DFT results

## GaAl5N5P [R3, no. 146], substitutional boron impurity at the aluminum site (site 1 of 3), 1 in every 10 substituted
MACE-MPA-0+D3(BJ) (machine-learned potential) results
substitution energy: 1.97 eV

## Ga2TeSe [C2/m, no. 12], 2D form, 1-layer slab
HSE06+D3(BJ) results
computed Eg (direct): 2.396 eV
expt.: GaTe0.5Se0.5 (alloy, monoclinic, C2/m): band gap = 1.8 eV (nanostructure, photoluminescence)

## NaAg2SbBr6 [R3, no. 146], neutral silver vacancy defect (site 2 of 2), pure-element reservoirs, 30-atom supercell
DFT-r2SCAN results
formation energy E_f: 0.90 eV

## AgAlO2 [I-42d, no. 122], (110) slab, t_film = 8.7 Å
BLYP results
ionization energy: 5.74 eV

## V3WAl2C2 [P3m1, no. 156], (11-20) slab, t_film = 4.4 Å
PET-OMAD-S (machine-learned potential) results
surface formation energy: 2.93 J/m²

## CdZn3S2Te2 [Pm], neutral Zn-on-S antisite (next to 1 Cd and 3 Zn), 32-atom cell, from the pure elements
PET-OMat-S (machine-learned potential) results
formation energy E_f: 3.31 eV

## Cs2AuCuSe2 [C2/m, no. 12]
DFT-PBEsol results
θD from the mean sound velocity: 108.6 K

## TaVO5 [Pnma, no. 62], substitutional zinc impurity at the vanadium site, 1 in every 4 substituted
DFT-PBEsol results
total spin magnetic moment of the cell: 3 μ_B
maximum spin magnetic moment on a single atom: 0.815 μ_B